{"compound": "CsMg₄P₃", "space_group": "P4/mmm, #123", "method": "r2SCAN", "V/N [Å³/atom]": 25.3}
{"compound": "BaAg₂GeS₄", "space_group": "I-42m, #121", "method": "r2SCAN+rVV10", "V/N [Å³/atom]": 23.2, "expt.": "volume 23.36 Å³/atom (diffraction)"}
{"compound": "C₃H₈ON₂F", "space_group": "P1, #1", "method": "HSE06+D3", "V/N [Å³/atom]": 8.0, "expt.": "volume 8.15 Å³/atom (293 K, diffraction)"}
{"compound": "thortveitite-type In₂Si₂O₇", "method": "r2SCAN+rVV10", "V/N [Å³/atom]": 11.9, "expt.": "volume 11.89 Å³/atom (300 K, diffraction)"}
{"compound": "Sc₅AsTe₅", "space_group": "C2/m, #12", "method": "r2SCAN+rVV10", "V/N [Å³/atom]": 26.1}
{"compound": "ringwoodite (Mg₂SiO₄)", "method": "r2SCAN", "V/N [Å³/atom]": 9.3, "expt.": "volume 9.36 Å³/atom (diffraction)"}
{"compound": "PrCo₃Ni₂", "space_group": "P6/mmm, #191", "method": "r2SCAN", "V/N [Å³/atom]": 14.3}
{"compound": "PdSeO₄", "space_group": "C2/c, #15", "method": "HSE06+D3", "V/N [Å³/atom]": 14.1}
{"compound": "MnReF₆", "space_group": "R-3, #148", "method": "r2SCAN+U", "V/N [Å³/atom]": 14.2}
{"compound": "Na3NbO4", "space_group": "Pmn21", "method": "r2SCAN+U+rVV10", "V/N [Å³/atom]": 15.3, "expt.": "Na3NbO4 (C2/m): volume 12.25 Å³/atom (300 K, diffraction)"}
{"compound": "cubic antiperovskite Mn₃InN", "method": "r2SCAN", "V/N [Å³/atom]": 13.8}
{"compound": "ScFe2", "space_group": "Fd-3m", "method": "r2SCAN", "V/N [Å³/atom]": 14.5, "expt.": "volume 14.53 Å³/atom (diffraction)"}
{"compound": "Be₂SnGeP₄", "space_group": "I-4, #82", "method": "r2SCAN", "V/N [Å³/atom]": 18.7}
{"compound": "RbMo₃Cl₇", "space_group": "C2/c, #15", "method": "r2SCAN+U+rVV10", "V/N [Å³/atom]": 26.6}
{"compound": "Cs2ZnBr4", "space_group": "Pnma", "method": "r2SCAN", "V/N [Å³/atom]": 38.7, "expt.": "volume 38.24 Å³/atom (diffraction)"}
{"compound": "Y₃ZnS₂", "space_group": "Cmcm, #63", "method": "r2SCAN", "V/N [Å³/atom]": 21.9}
{"compound": "Na₂LaYF₈", "space_group": "I-4, #82", "method": "HSE06", "V/N [Å³/atom]": 14.6}
{"compound": "CaGeO₃", "space_group": "C2/c, #15", "method": "r2SCAN", "V/N [Å³/atom]": 13.4, "expt.": "CaGeO3 (Pnma): volume 10.32 Å³/atom (diffraction)"}
{"compound": "Sn₄As₃", "space_group": "R-3m, #166", "method": "r2SCAN+rVV10", "V/N [Å³/atom]": 25.0, "expt.": "volume 24.76 Å³/atom (diffraction)"}
{"compound": "Al₅P₃Se₃", "space_group": "Cm, #8", "method": "HSE06", "V/N [Å³/atom]": 22.4}
{"compound": "scheelite-type SrMoO₄", "space_group": "I4₁/a, #88", "method": "r2SCAN+U", "V/N [Å³/atom]": 14.6, "expt.": "volume 14.71 Å³/atom (diffraction)"}
{"compound": "Cu₂HgGeSe₂S₂", "space_group": "C2, #5", "method": "r2SCAN", "V/N [Å³/atom]": 21.5}
{"compound": "Li₂MgGeO₄", "space_group": "Pc, #7", "method": "r2SCAN", "V/N [Å³/atom]": 10.8}
{"compound": "Nb₉O₂₁(AsO₄)", "space_group": "C2, #5", "method": "r2SCAN", "V/N [Å³/atom]": 13.6}